* AlAs₃Ga₅P₃ (No. 25), uniaxial strain ∥ [001]: -1%: GFN1-xTB (tight binding) atomic volume 22.8 Å³ per atom
* ordered GaAs₀.₅Sb₀.₅ (No. 25): WC computed electronic band gap 0.00 eV [experiment: GaAs0.5Sb0.5 (alloy, F-43m): band gap = 0.81 eV]
* Bi₂GeHg (No. 156): PET-MAD-S 1.6 (machine-learned potential) formation energy 0.24 eV atom⁻¹
* MgAl2H8, sheet, +1% biaxial strain in its plane: HSE computed min. direct gap 6.018 eV
* ordered Ge₀.₅Si₀.₅O₂ (No. 65), +2.4% [100] uniaxial strain, lateral dimensions fixed: HSE03 computed min. direct gap 4.169 eV
* GaAlBN3 (P3m1): GGA-PBE crystal density 4.366 g/cm3, mean nearest-neighbour distance 1.745 Å, unit-cell parameter a 2.993 Å, c-axis length 14.66 Å, mean distance between the gallium site and the 4 closest atoms 1.906 Å
* ordered Cd₀.₇₅Zn₀.₂₅S (No. 8), uniaxial strain ∥ [100]: -1.2%: GGA-PBEsol hole effective mass (harmonic mean over directions) 0.360 m₀, strain energy 0.674 meV per atom, uniaxial tensile stress (negative in compression) -0.703 GPa
* PbO (Fm-3m): SevenNet-0 (machine-learned potential) formation energy -0.98 eV atom⁻¹ [experiment: PbO (litharge, P4/nmm): formation enthalpy = -219 kJ/mol, or -1.13 eV/atom (298 K)]
* SnAsSe3, sheet, +4.8% uniaxial strain in its plane, at right angles to a shortest lattice vector: HSE03 computed min. direct gap 1.227 eV
* C₃Ta₂Zr (No. 164): r²SCAN (remark: without LO-TO splitting) maximum zone-center phonon frequency (no LO-TO splitting) 658 cm^-1
* B₃In₂N₆Sc (No. 157): GGA-PBEsol computed electronic band gap 1.61 eV
* H₁₂N₆O₄Pd (No. 12): rev-vdW-DF2 (remark: doubtful: the cells may be in different spin or electronic states, so their differences needn't come from the stated change) DOS within ~0.4 eV of EF 0.248 states/eV per atom
* ordered GaP₀.₈As₀.₂ (No. 82): PBE+D3 hole effective mass (harmonic mean over directions) 0.173 m₀
* NbPt₂Se₆ (No. 164), [11̄00], [0001] shear strain component = +5.4%: rev-vdW-DF2 DOS within ~0.2 eV of EF 0.376 states/eV per atom, strain energy 3.834 meV per atom, shear stress τ 0.954 GPa
* copper(II) fluoride, two-dimensional structure, fixed AgF₂ cell: r²SCAN VBM depth below vacuum 7.88 eV
* mercuric chloride, two-dimensional structure: PET-OMat-S+D3(BJ) (machine-learned potential) frequency of the lowest Γ-point optical mode (negative values denote imaginary frequencies) -33.08 cm^-1
* ordered Hf₀.₅Ti₀.₅O₂ (No. 115), at p = 12 GPa: GGA-PBEsol (remark: doubtful) hole effective mass (harmonic mean over directions) 1.378 m₀
* tetragonal hafnium oxide, uniaxial strain ∥ [001]: -1%: GGA-PBEsol strain energy 1.249 meV per atom, uniaxial tensile stress (negative in compression) -3.440 GPa
* Ge2HfSiO6 (P4/mmm), on the lattice of Ge2HfTiO6: r²SCAN computed min. direct gap 1.558 eV
* ferroelectric lithium niobate, uniaxial strain ∥ [112̄0]: -1%: GGA-PBE strain energy 0.520 meV per atom, uniaxial tensile stress (negative in compression) -1.531 GPa
* Ag₃Sb (No. 187), (0001) plane strained biaxially by -1%: AM05 computed electronic band gap 0.00 eV [experiment: unstrained Ag3Sb (phase not stated): band gap = 0 eV (metallic, no gap)]
* Mo₃N₂Ti (No. 44), [010], [100] shear strain component = +1.5%: GGA-PBEsol mean nearest-neighbour distance 2.065 Å, shortest Mo–neighbor distance in the first coordination shell 2.069 Å, maximum first-shell bond length around molybdenum 2.117 Å
* ordered In₀.₆₂₅Sc₀.₃₇₅N (No. 35): CHGNet 0.3.0+D3(BJ) (machine-learned potential) atomic volume 15.3 Å³ per atom
* tungsten trioxide (No. 61): GGA-PBE formation energy -2.14 eV atom⁻¹ [experiment: WO3 (monoclinic, P21/c): formation enthalpy = -842.7 kJ/mol (298 K)]
* CdHgTe₃Zn (No. 156): Stillinger-Weber (force field) atomic volume 31.9 Å³ per atom
* Ti2Ge (Fd-3m): GGA-PBEsol formation energy -0.09 eV atom⁻¹
* GeLaPt₂Si (No. 25): PET-MAD-S 1.6 (machine-learned potential) Voigt–Reuss–Hill shear modulus 38.62 GPa, VRH-averaged elastic modulus E 104.7 GPa
* CdCo₃N (No. 221), without spin polarization: GGA-PBEsol unit-cell parameter a 3.767 Å, crystal density 9.421 g/cm3, mean nearest-neighbour distance 2.039 Å [experiment: CdCo3N (Pm-3m): a = 3.842 Å (diffraction)]
* BrCdHgP (No. 25), +1.5% [010] uniaxial strain, lateral dimensions fixed: MACE-MPA-0 (machine-learned potential) (remark: without LO-TO splitting) maximum zone-center phonon frequency (no LO-TO splitting) 350 cm^-1
* ordered VW₀.₅Mo₀.₅Te₄ (No. 25), (010) plane strained biaxially by -0.75%: rev-vdW-DF2 maximum first-shell bond length around tellurium 2.744 Å, (010) out-of-plane strain 0.482 %
* RbGaO2 (Fd-3m), +2% biaxial strain in the (001) plane, other dimensions held: PET-OMat-S (machine-learned potential) strain energy 7.157 meV per atom, ⟨σ∥⟩ (tension positive) 2.925 GPa
* LuCrAsS (P4/nmm): HSE03 computed electronic band gap 0.00 eV